Formula, Symmetry, System, measured, Functional, Remark, Result
"AlN (wurtzite), Mg content 8.33% and Ti content 8.33% of cation sites", -, "(0001)-oriented film at -1% biaxial strain, single Al40Mg4Ti4N48 special quasirandom structure", -, r2SCAN+rVV10, not checked against measurements, a lattice parameter 3.116 Å; lattice constant c 5.015 Å
Mg-doped polar orthorhombic ZrO2 (Pca2₁) with Mg on 3.12% of cation sites and charge-compensating vacancies on 1.56% of O sites, -, "(111)-oriented film at +1% biaxial strain, single Zr31MgO63 special quasirandom structure", -, DFT (PBEsol), not checked against measurements, a lattice parameter 5.273 Å; b 5.073 Å; lattice constant c 5.093 Å
wurtzite GaN with Sc on 33.3% of the cation sites, -, "(0001) film at -1% biaxial strain, one quasi-random Ga32Sc16N48 cell", -, DFT (r2SCAN), not checked against measurements, a lattice parameter 3.271 Å; lattice constant c 5.260 Å
"rock salt-type AlN:Ca,V (33.3% Ca, 16.7% V, relative to all cations)", -, "no applied stress, one SQS realization with cell contents Al24Ca16V8N48", -, DFT (PBEsol), not checked against measurements, a lattice parameter 4.419 Å
polar orthorhombic (Pca21) HfO2 with Sc on 12.5% of the cation sites and Nb on 12.5% of the cation sites, -, "no applied stress, one SQS realization with cell contents Hf24Sc4Nb4O64", -, DFT (LDA), not checked against measurements, a lattice parameter 5.164 Å; b 4.951 Å; lattice constant c 4.979 Å
AlN in the NaCl (B1) structure containing 50% indium on the metal sites, -, "no applied stress, one SQS realization with cell contents Al24In24N48", -, DFT (PBEsol), not checked against measurements, a lattice parameter 4.402 Å
WAlB, Cmcm, -, "a = 3.202, b = 13.906, c = 3.102 Å (single crystal, 293 K, single-crystal diffraction, on the paper's own axes)", DFT (PBEsol), -, unit-cell parameter a 3.1933 Å; lattice constant b 13.9079 Å; lattice parameter c 3.1022 Å
"AlN (wurtzite), Sb content 25% of cation sites", -, "no applied stress, one SQS realization with cell contents Al36Sb12N48", -, DFT (LDA), not checked against measurements, a lattice parameter 3.229 Å; lattice constant c 5.141 Å